formula  space group  system  measured  functional  remark  result
cubic zirconium monocarbide(110) surface  -  9.9 Å thin film  ZrC (Fm-3m): mean surface energy = 0.9 J/m²  PW91  doubtful: it includes the strain energy of another functional's geometry  surface formation energy 3.37 J m-2
Ga2TeS  -  2D form  -  PBE+D3(BJ)  doubtful  conduction band minimum below the vacuum level 4.38 eV
Hf3VSe8  -  As substituting for Se (next to 3 Hf) in a sheet, 12.5% As  -  DFT (PBEsol)  doubtful  DOS near E_F (about ±0.4 eV) 0.462 states/eV per atom; total magnetic moment per cell 0.874 Bohr magnetons; largest local magnetic moment (spin contribution) 0.964 Bohr magnetons
D022 Ga3Ta  -  -  -  DFT (r2SCAN)  doubtful: it includes the strain energy of another functional's geometry  enthalpy of formation -0.22 eV atom⁻¹
Zr2Hf2N3(11-20) surface  R3m  6.4 Å thin film  -  DFT (PBE)  -  DOS near E_F (about ±0.2 eV) 0.632 states/eV per atom
Cu3Au-type LiAu3(111) surface  -  9.2 Å thin film  -  PW91  doubtful: it includes the strain energy of another functional's geometry  surface formation energy 0.63 J m-2
silicon dioxide  P2_1  -  SiO2 (P42/mnm): optical gap = 8.75 eV (single crystal, 290 K, optical absorption threshold)  r²SCAN+D3(BJ)  -  theoretical lowest direct bandgap 6.322 eV
TaP  P-6m2  -  -  DFT (PBEsol)  -  cell volume per atom 15.5 Å^3/atom